| formula | space group | system | method | remark | volume [Å³ per atom] | observed |
|---|---|---|---|---|---|---|
| Hf₄RuAlC₂ | P6̄m2 | - | MS1 | - | 16 | - |
| Nb₄W₅ | I4/mmm | - | r2SCAN | - | 17 | - |
| HfTi₂Ga₄ | Immm | pressurized to 4 GPa | HISS | - | 16 | - |
| CaV₂O₄ | Cmcm | - | r2SCAN | not the ground state; doubtful | 10 | CaV2O4 (Pnma): volume 10.54 Å³/atom (diffraction) |
| chalcopyrite CdSiAs₂ | I4̄2d | -0.75% isotropic strain within the (100) plane | r2SCAN | - | 24 | - |
| Zr₈C₄O | P4̄m2 | +0.5% isotropic strain within the (001) plane | PBEsol | - | 15 | - |
| ZnSbAs | P3m1 | -3% isotropic strain within the (0001) plane | PBEsol | - | 20 | - |
| RuNi₃Al₄ | P4/mmm | - | r2SCAN | - | 12 | - |
| C₁₀F₈ | P2₁/c | pressurized to 0.5 GPa | HSE06+D3(BJ) | - | 12 | C10F8 (P21/c) at ambient pressure: volume 11.76 Å³/atom (100 K, diffraction) |
| tetragonal HgO | - | - | PBEsol | - | 14 | HgO (Imm2): volume 16.13 Å³/atom (diffraction) |
| InN | P4₂/mnm | -1.5% isotropic strain within the (001) plane | AM05 | - | 16 | unstrained InN (P63mc): volume 15.39 Å³/atom (diffraction) |
| AgI₃ | R3̄m | pressurized to 3 GPa | HSE06 | - | 36 | - |
| C26H20N2O4S4 | C2/c | - | rVV10 | - | 11 | volume 11.32 Å³/atom (293 K, diffraction) |
| Ir₃GaC | Pm3̄m | - | AM05 | - | 13 | - |
| Cr2B | Fddd | +1.2% biaxial strain in the (001) plane | PBEsol | - | 9 | unstrained Cr2B (I4/mcm): volume 9.67 Å³/atom (diffraction) |
| C₁₄H₂₄Sn₂ | C2/m | - | LDA | - | 10 | - |